First-principles data

| Formula | Space group | measured | Method | Formation energy per atom [eV atom⁻¹] |
|---|---|---|---|---|
| V5Ge3 | I4/mcm, No. 140 | formation enthalpy = -331.8 kJ/mol (tetragonal, 298 K) | r2SCAN+D4 | -0.44 |
| cotunnite-type SrH2 | - | formation enthalpy = -177 kJ/mol, or -0.611 eV/atom (α, PbCl2 type, 298 K) | revTPSS | -0.66 |
| Ca(OH)2 | P-3m1 | formation enthalpy = -235.8 kcal/mol (portlandite, 298 K) | vdW-DF3-opt2 | -2.01 |
| Ba2SmInSe5 | Cmc21 | - | vdW-DF-cx | -1.68 |
| SrMg3SiN4 | I41/a | - | DFT (PBEsol) | -1.08 |
| NaVSi2O6 pyroxene | - | - | DFT (r2SCAN) | -2.83 |
| 3R-LaCuO2 | - | - | LAK | -2.59 |
| cubic Laves phase YRh2 | - | formation enthalpy = -196 kJ/mol (by direct-synthesis calorimetry) | PET-OMATPES (a learned potential that was trained on r2SCAN), at its own relaxed structure and not DFT's | -0.77 |
| γ′-Ni3Al | - | formation enthalpy = -160 kJ/mol (give or take 0.017, at room temperature, by solution calorimetry) | MACE-MPA-0 (a learned potential that was trained on PBE), at its own relaxed structure and not DFT's | -0.43 |
| half-Heusler LiZnP | - | - | vdW-DF-cx | -0.55 |
| delafossite CuGaO2 | R-3m, No. 166 | - | HSE06+D3 | -1.43 |
| Pd(IO3)2 | Pbca | - | r2SCANh | -0.28 |
| LuCd4O(BO3)3 | Cm, No. 8 | - | optB86b-vdW | -2.14 |
| fluorite-type YH2 | - | formation enthalpy = -225 kJ/mol | vdW-DF3-opt2 | -0.79 |
| BaCuSeF | P4/nmm, No. 129 | - | r2SCAN-L | -2.16 |
| rutile CrO2 | - | formation enthalpy = -599 kJ/mol (298 K, thermochemical tables) | LAK | -2.22 |
| PbSiO3 | P2/c, No. 13 | formation enthalpy = -273.83 kcal/mol (alamosite) | PBE+D3 | -2.20 |
| CeSi | Pnma, No. 62 | - | rev-vdW-DF2 | -0.62 |
| cubic CdF2 | - | formation enthalpy = -700 kJ/mol (298 K, thermochemical tables) | HSE06+D3 | -2.31 |
| Magnéli phase V5O9 | P-1, No. 2 | formation enthalpy = -3380.4 kJ/mol (298 K) | DFT (r2SCAN) | -2.69 |
| Bi3(TeO6)(BO3) | P63, No. 173 | - | DFT-LDA | -1.73 |
| Ru2MnGe | Fm-3m | - | optB86b-vdW | -0.25 |
| half-Heusler LaPdBi | - | - | revPBE+D3 | -0.93 |
| SbF3 | Ama2 | formation enthalpy = -916 kJ/mol (298 K) | DFT (PBE) | -2.32 |
| W5B21 | P63/m | - | RPBE | -0.23 |
| Zr2Co | I4/mcm, No. 140 | formation enthalpy = -79.19 kJ/mol (298 K, direct synthesis calorimetry) | BEEF-vdW, with its ensemble's spread | -0.24 |
| Na3Li(SO4)2·6H2O | R3c, No. 161 | - | optB88-vdW | -1.44 |
| monoclinic HfO2 | P21/c, No. 14 | formation enthalpy = -1113 kJ/mol (monoclinic, 298 K) | rev-vdW-DF2 | -3.69 |
| spinel CdCr2O4 | - | - | vdW-DF2 | -2.05 |
| BaLa2In2Se7 | Pbam, No. 55 | - | PBE+D3 | -1.48 |
| Hf2SnC MAX phase | - | - | r2SCAN+D3 | -0.87 |
| HfAu2 | I4/mmm, No. 139 | - | BEEF-vdW, with its ensemble's spread | -0.48 |